Computed values

The (110) surface of NbP (I41md) (8.2 Å film) was studied in r2SCAN, where its ionization potential equals 3.95 eV.
Within PBE, MgZnAl4S8 (F-43m) (remark: doubtful) is found to have a hole mass (harmonic mean over directions) of 0.729 m_e.
Pb2SSe (R-3m) was studied in PBEsol, where its volume equals 26.9 Å³ per atom.
A nanosheet of Ga1 In1 Se1 Te1 (No. 156) (3-layer) was studied in PBE+D3(BJ) (remark: doubtful), where its ionization potential equals 5.05 eV.
Within PBEsol, the (010) surface plane of C1 N2 Nb1 Ti2 (No. 44) (4.3 Å slab) is found to have a surface energy of 1.69 J/m².
Within PBEsol+D3(BJ), the (11-20) surface plane of Ba1 Hg1 O2 (No. 166) (6.3 Å slab) is found to have an ionization potential of 3.33 eV.
Within PBE, an Al dopant on a Pt site (AlPt) (site 2 of 3) in Pd1 Pt1 Te2 (No. 6) (doped with 25% aluminum) is found to have a lattice constant a of 7.105 Å, a lattice constant b of 7.625 Å, a lattice constant c of 7.394 Å, a mean distance from the doped site to its 4 nearest neighbours of 2.736 Å and a change in volume per atom of 1.054 %.
Experiment gives HfO2 (phase not stated) an electron affinity of 2.7 eV. Within r2SCAN, the (001) surface plane of monoclinic hafnium oxide (No. 14) (13.2 Å slab) is found to have an electron affinity of 3.09 eV.
silver subfluoride (Ag2F) (P-3m1) was studied in r²SCAN+D3(BJ), where its density of states within about 0.2 eV of the Fermi level equals 0.113 states/eV per atom.
N8 Si3 Zr3 (No. 146) was studied in PBE, where its mean electron mass equals 1.08 electron masses.
Within PET-MAD-S 1.6 (machine-learned potential), an Al dopant on a C site (AlC) in C1 Ge5 (No. 119) (1-in-5 replacement) is found to have a substitution energy of -2.78 eV.
Neutral Li at an interstitial site (Li_i) in C2 Si1 Ta1 (No. 160) (cell size N_atoms = 28) was studied in PBE, where its density of states within about 0.4 eV of the Fermi level equals 0.302 states/eV per atom.
A neutral vacant N site (VN) in calcium nitride fluoride (Ca2NF) (No. 166) (cell size N_atoms = 28) was studied in PBE+D3(BJ), where its net spin moment of the cell equals 1 μB and its largest spin moment on one atom equals 0.058 μB.
Within WC, Al2 C1 Te1 (No. 160) (remark: doubtful: it includes the strain energy of another functional's geometry) is found to have an energy of formation of 0.06 eV per atom.
Within PBEsol, Nb4InC3 (P63/mmc) is found to have a density of states within about 0.4 eV of the Fermi level of 0.271 states/eV per atom.
Within HSEsol, a (110) film of CdGeAs2 (about 8 Å thick (on the ordered crystal's own axes), with Bi for the outermost As) is found to have a calculated band gap of 0.85 eV.
Within PBEsol, a Cd dopant on a Ga site (CdGa) (site 2 of 2) in Al1 Ga2 In2 Sb5 (No. 5) (1-in-6 replacement) is found to have a substitution energy of 0.49 eV.
Within rev-vdW-DF2, the (010) surface plane of As1 Nb1 P1 Ta1 (No. 44) (3.4 Å slab) (remark: doubtful: the gap is so narrow that the bands may be crossed or inverted) is found to have a calculated band gap of 0.02 eV.
A neutral vacant In site (VIn) (site 3 of 4) in As3 In4 P1 (No. 160) (32-atom cell, chemical potentials of the pure elements) was studied in MACE-MPA-0 (machine-learned potential), where its defect formation energy equals 2.65 eV.
Within r2SCAN, the (10-10) surface plane of ε-tantalum nitride (No. 189) (15.1 Å slab) (remark: doubtful: it includes the strain energy of another functional's geometry) is found to have a surface energy of 3.54 J/m².
Within revTPSS, a Sn dopant on a Bi site (SnBi) in Bi1 O3 Ru1 (No. 161) (1-in-6 replacement) (remark: doubtful) is found to have a density of states within about 0.4 eV of the Fermi level of 0.566 states/eV per atom.
Within PET-OMat-S+D3(BJ) (machine-learned potential), neutral antisite Se on the S sublattice (SeS) (site 4 of 6) in Mo4 S6 Se1 Te1 (No. 8) (24-atom cell, chemical potentials of the pure elements) is found to have a defect formation energy of 0.43 eV.
Experiment gives NiB (Cmcm) a volume of 8.02 Å³/atom (diffraction). CrB-type nickel monoboride was studied in LDA, where its volume equals 7.6 Å³ per atom.
Within r²SCAN+rVV10, a nanosheet of 6H-cadmium iodide (No. 164) (3-layer) is found to have an electron affinity of 3.98 eV.
Within PBEsol, O substituting for N (next to 3 Al and 3 Y) in YAl2N3 (P21/m) (1 in 12) is found to have a calculated widest gap near the Fermi level of 1.409 eV and a calculated gap between filled and empty levels of 0.000 eV.
Neutral antisite Co on the Si sublattice (CoSi) (site 3 of 3) in Co3 Ru2 Si5 (No. 123) (40-atom cell, chemical potentials of the pure elements) was studied in SevenNet-l3i5 (machine-learned potential), where its defect formation energy equals 0.22 eV.
The (100) surface plane of Hf1 N1 Ti1 (No. 31) (6.3 Å slab) was studied in PW91, where its surface energy equals 2.48 J/m².
The neutral Li self-interstitial (Li_i) in Hf1 Li2 O6 W1 (No. 146) (cell size N_atoms = 40) was studied in LDA (remark: doubtful), where its net spin moment of the cell equals 0.013 μB and its largest spin moment on one atom equals 0.004 μB.
The (11-20) surface of CuCrAsBr (R3m) (3.7 Å film) was studied in PBE, where its largest spin moment on one atom equals 2.998 μB.
The (010) surface plane of Ge2 Mg1 Sc1 (No. 38) (4.0 Å slab) was studied in PBE (remark: doubtful: it includes the strain energy of another functional's geometry), where its surface energy equals 1.19 J/m².
The (001) surface plane of B20 nickel monosilicide (No. 198) (6.8 Å slab) was studied in PBEsol (remark: doubtful: it includes the strain energy of another functional's geometry), where its surface energy equals 1.18 J/m².
Within PBE, the (100) surface plane of Ge2 Ni1 Pd1 (No. 31) (5.3 Å slab) is found to have a density of states within about 0.2 eV of the Fermi level of 0.441 states/eV per atom.